DFT-r2SCAN gives R1 phase of Au3Zn a volume of 16.6 Å³ per atom. When it is measured, the volume is 16.28 Å³/atom (diffraction).
r²SCAN+rVV10 gives TlHg2InBr8 (P-1) a mean Bader basin volume (Tl) of 33.6 Å³, a mean Bader basin volume (Hg) of 23.8 Å³, a mean Bader basin volume (In) of 15.1 Å³ and a mean Bader basin volume (Br) of 36.0 Å³.
DFT-r2SCAN predicts that NbNi12Al3 (P4/mmm) has a resistivity times mean free path along worst axis of 51.0 ×10⁻¹⁶ Ω m² and a spin polarisation of current of 9 %.
DFT-r2SCAN predicts that LaZn2 (P6/mmm) has a log moment slope with log volume of 7.39 and a hydrostatic bulk modulus of 46.6 GPa.